Ba3Tb2P4S16 (Pbcn), on the r2SCAN structure; G0W0 from r²SCAN (remark: 4f levels left out); theoretical least direct gap 4.13 eV
cubic Cl2Sr; optB88-vdW (remark: without LO-TO splitting); highest zone-center phonon frequency 186 cm⁻¹
monteponite (CdO); DFT-PBEsol; volume 13 Å³ per atom [observed: volume 12.95 Å³/atom (diffraction)]
orthorhombic PSi, on the r2SCAN+rVV10 structure; PBE0; theoretical least direct gap 2.66 eV [observed: band gap 1.71 eV]